DFT results

Experimentally, CuGaCr4S8 (F-43m) has an ordered moment of 2.47 μB (for Cr, 2 K, powder neutron diffraction). When CuGaCr4S8 [F-43m] is calculated with HSE03 (remark: not the ground state), the calculated maximum bandgap in the neighbourhood of the Fermi energy is 0.709 eV, the calculated occupied-unoccupied gap is 0.709 eV and the maximum site-projected spin moment is 2.961 μ_B.

We ran HSE06 hybrid DFT on a (11-20) slab of Ba2AuCu (~9 Å thick, outermost Au replaced by Hg) and found that its calculated band gap is 0.0 eV.

When a neutral As vacancy in AgGeAsO5 [C2/c] (32-atom cell, from the pure elements) is calculated with MACE-MPA-0 (machine-learned potential), the E_form is 7.0 eV.

We ran HSE06 hybrid DFT on the (110) Ta2NbMo3 surface [P4/mmm] (t_film = 6.8 Å) and found that its calculated band gap is 0.0 eV.

When the (111) surface of Y2Ni6B [Fm-3m] (8.9 Å film) is calculated with r2SCAN meta-GGA, the specific surface energy is 1.4 J/m^2.

When Au9CuAg2 [Cmmm] is calculated with HSE06 hybrid DFT, the formation energy from the elements is 0.0 eV atom⁻¹.

We ran PBEsol+DMFT on Ta5Mo4 [I4/mmm] and found that its maximum dynamically screened moment of a d shell in the paramagnetic state is 0.023 μ_B, its maximum instantaneous local moment of a d shell is 1.722 μ_B and its QP mass enhancement is 1.038.

We ran HSE06 hybrid DFT on the (100) Ca2MgNi2 surface [Immm] (t_film = 12.4 Å) and found that its calculated band gap is 0.0 eV.

We ran PBEsol+SOC on FePd2O6 [P-31m] and found that its total magnetic moment per atom is 0.2 μB/atom.

When a neutral P monovacancy (site 1 of 8) in ordered Ga0.875Al0.125P [R3m] (48-atom cell, μ_i = μ_i(pure element)) is calculated with r2SCAN meta-GGA, the E_form is 3.9 eV.

When WMn2 [P63/mmc] is calculated with PET-OMat-S (machine-learned potential), the elastic modulus C44 is 94.23 GPa and the Hill-averaged Poisson ratio is 0.328.

When ZrTaC2 [C2/m] is calculated with r2SCAN meta-GGA, the formation energy from the elements is -0.9 eV atom⁻¹.

We ran HISS on a neutral Co monovacancy in ScCo2C [P6222] (supercell size: 36 atoms) and found that its D(E) averaged from about 0.4 eV below to about 0.4 eV above E_F is 0.360 states/eV per atom.

We ran DFT (PBEsol) on a Cd-for-Zn substitution (6-fold site) in ZrNiZn3 [P-1] (site fraction 1/18) and found that its substitution energy E_sub is 0.4 eV.

When a Ga-for-Ge substitution (next to 3 In) in Ba3In2Ge4 [C2/m] (site fraction 1/12) is calculated with optB88-vdW (remark: doubtful: it includes the strain energy of another functional's geometry), the substitution energy E_sub is 0.2 eV.

When Hf2TiS4Se2 [C2/m] is calculated with r2SCAN+D3(BJ), the formation energy from the elements is -1.7 eV atom⁻¹.

When LaAg2Al2 [I4/mmm] is calculated with DFT-LDA, the D(E) averaged from about 0.4 eV below to about 0.4 eV above E_F is 0.654 states/eV per atom.

We ran MACE-MPA-0 (machine-learned potential) on ZrMoSi [Pnma] and found that its formation energy from the elements is -0.7 eV atom⁻¹.

When MgHgSi2P4 [I-4] is calculated with r2SCAN0, the calculated band gap is 3.0 eV.

When a (10-10) film of AuBi (about 12 Å thick) is calculated with HISS, the calculated band gap is 0.0 eV.

When a (100) slab of PdCu8 (approximately 12 Å thick, {110} in cubic notation, with silver replacing the outermost copper) is calculated with r2SCAN meta-GGA (remark: doubtful), the D(E) averaged from about 0.2 eV below to about 0.2 eV above E_F is 0.299 states/eV per atom.

When Ge substituting for Al in Sr2AlNbO6 [Fm-3m] (1 in 4) is calculated with HLE17 (remark: doubtful), the net magnetic moment of the simulation cell (spin only) is 1.028 μ_B.

When the (001) alpha-BaCu2S2 surface (t_film = 5.1 Å) is calculated with r2SCAN+D4, the E_vac − E_VBM is 3.8 eV.

When a Ge-for-Au substitution in B11 TiAu (site fraction 1/16) is calculated with HSE06 hybrid DFT, the D(E) averaged from about 0.4 eV below to about 0.4 eV above E_F is 0.358 states/eV per atom.

We ran HSE06 hybrid DFT on the (010) surface of TaMoN [Cm] (4.4 Å film) and found that its calculated band gap is 0.0 eV.

We ran DFT (PBEsol) on FrLi2As [Pmmn] and found that its incompressibility is 20 GPa.

We ran r2SCAN-L on La4Ge3 [I-43d] (remark: doubtful) and found that its D(E) averaged from about 0.4 eV below to about 0.4 eV above E_F is 0.461 states/eV per atom.

We ran rev-vdW-DF2 on the (11-20) LaPt4CuGa2 surface [R-3m] (t_film = 10.6 Å) (remark: doubtful: it includes the strain energy of another functional's geometry) and found that its specific surface energy is 1.5 J/m^2.

When As substituting for Te (site 2 of 4) in Ge7SSe2Te4 [Cm] (1 in 12) is calculated with DFT (PBEsol) (remark: doubtful: it relaxed to a cell whose proportions differ from the given one's by over 8%), the substitution energy E_sub is 0.6 eV.

When In2GaAl3As6 [P31m] is calculated with DFT (PBEsol), the calculated maximum bandgap in the neighbourhood of the Fermi energy is 0.721 eV and the calculated occupied-unoccupied gap is 0.721 eV.

We ran HSE06 hybrid DFT on a (11-20) slab of ordered YAs0.5Sb0.5 (thickness ≈ 8 Å, indices referred to the ordered cell, Lu substituted for the outermost Y) and found that its E_vac − E_VBM is 4.3 eV.

We ran PET-OMat-S (machine-learned potential) on Cs2RbKCd4P4 [C2/m] and found that its V/N is 32 Å³ per atom.